DFT results

1. orthorhombic Sn$_3$GeO$_8$ [Pmmm, no. 47]: DFT (LDA) (remark: doubtful: it includes the strain energy of another functional's geometry) formation energy -1.99 eV/atom
2. BP [P63/mmc]: DFT (LDA) volume 15.5 Å³/atom; vs experiment: BP (F-43m): volume = 11.77 Å³/atom (diffraction)
3. Li4Au2AlPb [R3m]: PET-OMAD-S (machine-learned potential) bulk modulus 58 GPa
4. o-HfO$_2$ [Pca2$_1$, no. 29], at a pressure of 9 GPa: DFT-r2SCAN density 11.00 g/cm³, mean distance to the nearest neighbour 2.036 Å, shortest distance from Hf to another atom 2.008 Å; vs experiment: HfO2 (tetragonal, P42/nmc) at ambient pressure: density = 10.01 g/cm³ (theoretical density)
5. MgCdZn2O4 [P3m1]: CHGNet 0.3.0 (machine-learned potential) volume 13.5 Å³/atom
6. rhombohedral PtNiF$_6$ [R$\bar{3}$, no. 148], (0001) in-plane biaxial strain of -1.5%: DFT (LDA) net magnetic moment 0.25 μB/atom; vs experiment: unstrained PtNiF6 (LiSbF6 type, R-3): saturation moment per atom = 0.136 μB (4.2 K, magnetization vs 1/H)
7. tetragonal SnAl$_2$PbO$_6$ [I$\bar{4}$2m, no. 121]: DFT-r2SCAN formation energy -2.24 eV/atom
8. SnGe3C4 [R-3m]: PBE0+D3(BJ)-ATM theoretical band gap 1.45 eV